Computed values

crystal	symmetry	method	result	measured
LaLuAl$_{2}$O$_{6}$	R32	r2SCAN meta-GGA	E$_{f}$ -3.56 eV per atom	-
SrBe(OH)$_{4}$	Cc	r²SCAN+rVV10	mean atomic volume 8.6 Å^3/atom	SrBe(OH)4 (I41/acd): volume = 9.79 Å³/atom (293 K, diffraction)
GaAsH$_{2}$	P2$_{1}$3	r2SCAN meta-GGA	E$_{f}$ -0.06 eV per atom	-
spinel ZnFeCrO$_{4}$	Imma	r²SCANh	E$_{f}$ -2.07 eV per atom	-